At the r²SCAN+D3(BJ) level, C12H10CuN12 [P-1] (remark: doubtful) shows a largest spin moment on one atom of 0.679 μB.
At the vdW-DF-cx level, tetragonal SnCoF6 [No. 87] (alternating spin-up and spin-down (110) planes) shows a largest spin moment on one atom of 2.624 μB.
At the r²SCAN level, tetragonal Sn2VO6 [No. 136] (at the lattice parameters of MoSn2O6) shows a largest spin moment on one atom of 1.023 μB and a median energy of the optical transitions of 5.778 eV.
According to DFT-LDA, triclinic Fe2As2N3Br3 [No. 1] has a largest spin moment on one atom of 2.866 μB.
At the HSE level, cubic Ga4ZnMnO8 [No. 216] (+2% (111) biaxial strain, out-of-plane dimension fixed) shows a largest spin moment on one atom of 4.544 μB.
According to r²SCAN, PbMn2F6 [P-31m] (spins alternating (11-20) planes) has a largest spin moment on one atom of 4.605 μB and an energy relative to the ferromagnetic start of 2.56 meV per Mn atom.
According to HSE, Ba6Ni5O15 [R32] has a largest spin moment on one atom of 1.699 μB.
According to r²SCAN+rVV10, Tl2MnSiSe4 [I-42m] has a largest spin moment on one atom of 4.433 μB.
At the GGA-PBEsol level, tetragonal FeK2F5 [No. 123] shows a largest spin moment on one atom of 4.054 μB. As measured, FeK2F5 (Pna21) has an ordered moment of 3 μB (for Fe, neutron diffraction).
At the PBEsol+SOC level, rhombohedral GaCrF6 [No. 148] (at the lattice parameters of CrAlF6) shows a largest spin moment on one atom of 2.790 μB and a largest orbital moment on one atom, in size of 0.040 μB.
According to BLYP+U, MnAl2TiO6 [R3] (remark: not the ground state) has a largest spin moment on one atom of 4.619 μB.
At the DFT-LDA level, monoclinic Mn2MgCl6 [No. 12] (remark: not the ground state) shows a largest spin moment on one atom of 4.482 μB.
According to r²SCAN, trigonal manganese silicon telluride (Mn3Si2Te6) [No. 163] (remark: not the ground state) has a largest spin moment on one atom of 4.443 μB. When it is measured, the ordered moment is 4.2 μB (single crystal, for Mn, 4 K, single-crystal neutron diffraction).
According to PBEsol+SOC, trigonal RhCs2F6 [No. 164] has a largest spin moment on one atom of 0.563 μB and a largest orbital moment on one atom, in size of 0.361 μB.
According to GAM, MnAl2SnO6 [R3] has a largest spin moment on one atom of 4.563 μB.
According to HSE, BaNi4InO7 [F-43m] (spins parallel) has a largest spin moment on one atom of 1.768 μB.
According to GGA-PBEsol, triclinic NbMnCdZnO6 [No. 1] (alternating spin-up and spin-down (010) planes) has a largest spin moment on one atom of 3.203 μB and an energy relative to the ferromagnetic start of -10.66 meV per Mn atom.
According to optB86b-vdW+U, monoclinic Mn2GeCl6 [No. 12] (↑↑ spin arrangement) has a largest spin moment on one atom of 4.646 μB.
At the GGA-PBEsol level, orthorhombic CoAuCl3 [No. 36] shows a largest spin moment on one atom of 2.342 μB.
According to r²SCAN+rVV10, Cr2OSBr2 [Pmmn] (at 1.5 GPa) has a largest spin moment on one atom of 2.739 μB.
At the HSE level, cubic AlFeRu2 [No. 225] (UUDD spin arrangement) shows a largest spin moment on one atom of 3.514 μB.
At the HSE level, rhombohedral CuB2GeO6 [No. 148] (at the lattice parameters of CdB2GeO6) shows a largest spin moment on one atom of 0.839 μB.
According to HSE, tetragonal VLuNO [No. 123] has a largest spin moment on one atom of 2.511 μB.
According to HSE, tetragonal GaFe2Ti [No. 123] (remark: doubtful) has a largest spin moment on one atom of 2.292 μB.
At the DFT-LDA level, orthorhombic Au2U [No. 65] (+1% biaxial strain parallel to (001)) (remark: doubtful: the result may have an error that comes from the set-up or the analysis) shows a largest spin moment on one atom of 2.048 μB. Experiment gives unstrained Au2U (P6/mmm) an ordered moment of 1 μB (for U, 2 K, magnetometry and neutron diffraction).
At the sX-LDA level, tetragonal CoCuLuBaO5 [No. 99] shows a largest spin moment on one atom of 3.314 μB.
According to optB88-vdW, tetragonal PtFeBa2N [No. 123] (4 GPa) (remark: doubtful: differences from other cells or methods may come from unequal k-meshes, smearings or other settings) has a largest spin moment on one atom of 2.267 μB.
At the HSE level, trigonal Nb2FeCa3O9 [No. 164] shows a largest spin moment on one atom of 3.638 μB.
At the M05-2X level, orthorhombic MnKFrF5 [No. 47] (under +1.8% shear between [001] and [100]) shows a largest spin moment on one atom of 3.739 μB.
According to HSE, trigonal Mn2TiSe6 [No. 164] (2 GPa) has a largest spin moment on one atom of 3.687 μB.
At the HLE16 level, monoclinic C12H20CoN2O12 [No. 12] (1 GPa) shows a largest spin moment on one atom of 2.695 μB.
At the HSE level, a nanosheet of chromium disulfide (CrS2) (remark: not the ground state) shows a largest spin moment on one atom of 2.795 μB.